Computed values

Lu (Fm-3m) / PET-MAD-S 1.6 (machine-learned potential) / volume per atom 28.3 Å3/atom; vs experiment: Lu (P63/mmc): volume = 29.50 Å³/atom (diffraction)
WReO6 (P4/mmm), at 6 GPa / PET-MAD-S 1.6 (machine-learned potential) / volume per atom 13.1 Å3/atom
silica (No. 46), at a pressure of 16 GPa / GGA-PBEsol / volume per atom 10.9 Å3/atom; vs experiment: SiO2 (P3221) at ambient pressure: volume = 12.55 Å³/atom (diffraction)
Si$_3$C (No. 156), at a pressure of 4.5 GPa / GGA-PBEsol / volume per atom 13.9 Å3/atom